| crystal | space group | system | functional | remark | result | experiment |
|---|---|---|---|---|---|---|
| Sn9Ge3Si8 | C2, no. 5 | - | r2SCAN meta-GGA | doubtful: the gap is so narrow that the bands may be crossed or inverted | calculated minimum direct energy gap 0.070 eV | - |
| Sr2NCl | R-3m, no. 166 | in the Ca2NCl lattice | DFT-LDA | - | calculated minimum direct energy gap 1.248 eV | - |
| GeCl3F3Si | C2/m | at 1 GPa | LC-ωPBE | - | calculated minimum direct energy gap 11.94 eV | - |
| YAgSe2 | C2/m, no. 12 | +1.5% biaxial strain parallel to (100) | HSE06 hybrid DFT | - | calculated minimum direct energy gap 2.794 eV | - |
| Ag3AsO4 | R3c | -0.5% uniaxial strain along [11-20] | CAM-B3LYP | - | calculated minimum direct energy gap 4.623 eV | unstrained Ag3AsO4 (P-43n): band gap = 1.55 eV (powder, diffuse reflectance) |
| C4H12F4O2Te2Pb2 | P-1, no. 2 | 4.5 GPa | HSE06 hybrid DFT | - | calculated minimum direct energy gap 4.196 eV | - |
| NaLiSc2S4 | P3m1, no. 156 | 4 GPa | SCAN | - | calculated minimum direct energy gap 2.651 eV | - |
| CuAgO3 | C2, no. 5 | - | HSE06 hybrid DFT | - | calculated minimum direct energy gap 1.658 eV | - |
| C8H8N2O2 | C2/c, no. 15 | 1.5 GPa | HISS | - | calculated minimum direct energy gap 3.836 eV | - |
| K2SI3Br3 | Fmm2, no. 42 | +1.6% biaxial strain parallel to (001) | HSE06 hybrid DFT | - | calculated minimum direct energy gap 1.863 eV | - |
| H5NCl2 | Imm2, no. 44 | +1.8% [010]/[001] shear strain | HSE06+D3 | - | calculated minimum direct energy gap 6.833 eV; strain energy 0.035 meV/atom; shear stress τ 0.041 GPa | - |
| GeSb4Se7 | P-3m1, no. 164 | - | SCAN+rVV10 | doubtful: the gap is so narrow that the bands may be crossed or inverted | calculated minimum direct energy gap 0.128 eV | - |
| C2I4O2Pt2 | C2/c | at 4 GPa | evGW@r²SCAN | - | calculated minimum direct energy gap 3.049 eV | - |
| BN | Fmm2, no. 42 | +4.5% [100]/[010] shear strain | N12-SX | - | calculated minimum direct energy gap 5.954 eV; hole conductivity effective mass (directional harmonic mean) 0.900 mₑ | BN (hexagonal (h-BN), P63/mmc): smallest direct gap = 6.45 eV (film, doped, 300 K, photocurrent excitation spectroscopy) |
| Tl3VO4 | Imm2, no. 44 | - | HSE06 hybrid DFT | - | calculated minimum direct energy gap 3.441 eV | - |
| BaCu2Se2 | Pnma | - | HSE06 hybrid DFT | - | calculated minimum direct energy gap 1.753 eV; median optical transition energy 5.464 eV | band gap = 1.63 eV (diffuse reflectance) |